{"formula": "FeP2O4F4", "sg": "C2", "xc": "PBEsol+U+V", "d-projected weight at the valence-band maximum (VBM) within PBEsol+U+V [%]": 40, "average linear-response Hubbard U [eV]": 8.58, "linear-response inter-site V averaged over the ligands [eV]": 1.97}
{"formula": "zinc-blende CuCl", "sg": "F-43m", "xc": "AFQMC on cohesion (against r2SCAN)", "change in cohesive energy on going from DFT to auxiliary-field QMC [eV/atom]": 0.03}
{"formula": "hexagonal intermetallic LuPd2Pb", "sg": "P63/mmc", "xc": "r²SCAN", "formation enthalpy [eV/atom]": -0.70}
{"formula": "tetragonal NaLaCuTe4 (sodium lanthanum copper telluride)", "sg": "P4/nmm", "xc": "r²SCAN", "cell volume per atom [Å³ per atom]": 28.7}
{"formula": "LiCu4FeO8", "sg": "F-43m", "case": "double counting: following, kelvin: 600", "xc": "PBEsol+DMFT at 600 K, paramagnetic", "paramagnetic DMFT band gap [eV]": 2.0, "maximum single-axis long-lived local moment of the paramagnetic phase from DMFT [μ_B]": 4.7, "maximum DMFT instantaneous local moment √⟨m_z²⟩ [μ_B]": 4.68}
{"formula": "orthorhombic CsRbHgCl4 (cesium rubidium mercury chloride)", "sg": "Ama2", "xc": "r2SCAN+rVV10", "cell volume per atom [Å³ per atom]": 33.9}
{"formula": "Hf3InN", "sg": "Cmcm", "xc": "r²SCAN", "formation enthalpy [eV/atom]": -0.98}
{"formula": "hexagonal CsYS2 (cesium yttrium sulfide)", "sg": "P63/mmc", "xc": "r2SCAN+rVV10", "magnetization M [Bohr magnetons per atom]": 0.00}
{"formula": "perovskite barium zirconium sulfide", "xc": "HSE06", "calculated energy band gap [eV]": 1.80, "measured": "band gap = 1.96 eV (orthorhombic perovskite, single crystal, 80 K, photoluminescence)"}
{"formula": "hexagonal intermetallic MoCoNi6", "sg": "P63/mmc", "xc": "r²SCAN", "formation enthalpy [eV/atom]": 0.09}
{"formula": "monoclinic Ag2Fe4S7 (silver iron sulfide)", "sg": "C2", "xc": "r²SCAN", "cell volume per atom [Å³ per atom]": 21.1}
{"formula": "orthorhombic Ba2Sr2Fe4O11 (barium strontium iron oxide)", "sg": "Cmmm", "xc": "r2SCAN+U", "cell volume per atom [Å³ per atom]": 12.8}
{"formula": "tetragonal Sr3CrRuO7 (strontium chromium ruthenium oxide)", "sg": "I4mm", "xc": "r²SCAN", "cell volume per atom [Å³ per atom]": 12.8}
{"formula": "tetragonal NpRu2Si2 (neptunium ruthenium silicide)", "sg": "I4/mmm", "xc": "PBE", "density [g/cm³]": 9.85, "signed distance to the hull of all other phases (positive above) [meV atom⁻¹]": -58, "cohesive energy per atom [eV/atom]": 6.16, "electronic DOS g(EF) [per eV per atom]": 0.87}
{"formula": "monoclinic Ba3PoO6", "sg": "P21/c", "xc": "r2SCANh", "calculated energy band gap [eV]": 3.23}
{"formula": "tetragonal CsAgBr2 (cesium silver bromide)", "sg": "P4/nmm", "xc": "r2SCAN+rVV10", "formation enthalpy [eV/atom]": -1.25}